At the HSE03 level, Ti8Ni2AgPd (space group I4/mmm) shows a calculated bandgap of 0.00 eV.
At the MS2 level, MgIn₂ZnF₆ (space group Fm3̄m) shows a calculated bandgap of 2.62 eV.
According to DFT (r2SCAN), w-boron nitride (shear strain of +1.12% between the [11̄00] and [112̄0] directions) has a static relative permittivity of 6.9. When unstrained BN (hexagonal, P63/mmc) is measured, the static permittivity is 4.1 (ceramic).
According to PET-MAD-S 1.6 (machine-learned potential), SnSi₃ (space group Pmm2) has a V/N of 23.4 Å3/atom.
According to DFT (PBEsol), cesium hydrosulfide (space group P2₁/m) has a static relative permittivity of 13.0.
At the DFT (r2SCAN) level, cadmium cyanamide (space group R3̄m) shows a V/N of 13.3 Å3/atom. In experiments on it, the volume is 13.10 Å³/atom (diffraction).
At the hybrid DFT (HSE06) level, Ta2TiV2N5 (space group P3m1) shows a calculated bandgap of 0.00 eV.
At the r2SCAN+SOC level, Sc4CS2 (space group Cmmm) shows a V/N of 18.4 Å3/atom.
At the DFT (PBEsol) level, SrRuZn (space group P6̄m2) shows a bulk elastic modulus of 59 GPa.
At the r2SCAN+rVV10 level, La₂IrNi (space group R3m) shows a D(E) averaged from about 0.2 eV below to about 0.2 eV above EF of 0.922 states/eV per atom.
According to hybrid DFT (HSE06), thortveitite-type scandium pyrogermanate has a calculated bandgap of 6.33 eV.
At the HSE06+BSE level, MgCa2F6 (space group P-31m) shows an electron–hole binding energy of the lowest direct excitonic state of 1.530 eV, an energy of the lowest optically active exciton of 7.519 eV and a n_BSE(589 nm) of 1.511.
At the MS-PBEl level, TiPdGe (space group P6̄2m) shows a V/N of 15.5 Å3/atom. In experiments on it, the volume is 15.52 Å³/atom (293 K, diffraction).
At the optB88-vdW level, CsRbH₂ (space group R3m) shows an average electron effective mass of 0.47 m_0.
According to DFT (PBEsol), NaLa₂TaS₃O₃ (space group Pc) (remark: doubtful: the cell and its end members may not have kept one structure) has a NaLa₂TaO₆–NaLa₂TaS₆ mixing energy (P21/c endmembers as reference) of 30.53 meV atom⁻¹.
At the GLLB-SC level, GaPSSe3 (space group P1) shows an average electron effective mass of 0.81 m_0.
According to PET-OMAD-S (machine-learned potential), Cd₄SeTe₃ (space group Pm) ((001) in-plane biaxial strain of -1.5%, no out-of-plane cell relaxation) (remark: without LO-TO splitting) has an ω_max(Γ) of 185 cm^-1.
According to r2SCAN+rVV10+SOC, HfCuSn (space group P6̄m2) has a D(E) averaged from about 0.2 eV below to about 0.2 eV above EF of 0.355 states/eV per atom.
At the DFT (r2SCAN) level, Cs₂SnHgBr₆ (space group R3̄) (under biaxial strain of +2.4% in the (0001) plane) shows a strain-induced change in total energy of 4.245 meV atom⁻¹ and an average in-plane stress (σxx + σyy)/2 (tensile > 0) of 0.757 GPa.
At the PBE0-1/3 level, In4Al2NSbAs4 (space group Pm) (+1% uniaxial strain along [100]) shows a V/N of 24.8 Å3/atom.
According to DFT (PBEsol), BaGaAl (space group P4/nmm) has a V/N of 26.7 Å3/atom.
According to BEEF-vdW, Li₂CaTiO₄ (space group I4̄2m) has a C33 of 58.92 GPa, a C44 of 42.61 GPa, a Poisson's ratio (Voigt–Reuss–Hill average) of 0.290, a polycrystalline longitudinal sound velocity of 6.370 km s⁻¹, a polycrystalline shear wave velocity of 3.466 km s⁻¹ and a θD^el of 506.6 K.
According to r2SCAN+rVV10, Fr₂AgAsCl₆ (space group Fm3̄m) (under biaxial strain of -1.2% in the (001) plane) has a calculated bandgap of 1.36 eV.
According to DFT (PBEsol), BaSrAu₂ (space group P4/mmm) has a resistivity ρ at 300 K of 21.3 μΩ cm.
At the DFT (r2SCAN) level, In₄Al₃Sb₇ (space group R3m) shows a V/N of 32.7 Å3/atom.
According to hybrid DFT (HSE06), Al5N2As3 (space group R3m) (on the lattice of Ga5N2As3) has a calculated bandgap of 0.00 eV.
At the MACE-MPA-0 (machine-learned potential) level, Ag₂CdGeSeTe₃ (space group Cm) (-1% uniaxial strain parallel to [100]) shows a V/N of 31.8 Å3/atom.
At the DFT (LDA) level, CsRbHg₂Bi₂ (space group P4mm) shows a V/N of 33.5 Å3/atom.
At the BEEF-vdW level, Be₂Zn₂SeS₃ (space group C2) shows a ΔHf of -0.91 eV per atom.
According to DFT (PBEsol), CoPdNi₂ (space group R3m) has a C12 of 164.7 GPa, a C13 of 137.9 GPa, a C33 of 379.6 GPa, a C44 of 75.45 GPa, a largest atomic spin magnetic moment of 1.843 μ_B and a Poisson's ratio (Voigt–Reuss–Hill average) of 0.319.
At the DFT (PBEsol) level, NbCoMo₄ (space group Cmm2) (under biaxial strain of +1.6% in the (001) plane) shows a D(E) averaged from about 0.2 eV below to about 0.2 eV above EF of 0.758 states/eV per atom, a strain-induced change in total energy of 9.037 meV atom⁻¹ and an average in-plane stress (σxx + σyy)/2 (tensile > 0) of 5.899 GPa.
According to DFT (PBEsol), MgCd₃S₂Te₂ (space group Cm) (remark: doubtful) has a mean electronic dielectric constant ε∞ of 7.034 and a long-wavelength index of refraction (isotropic average) of 2.652.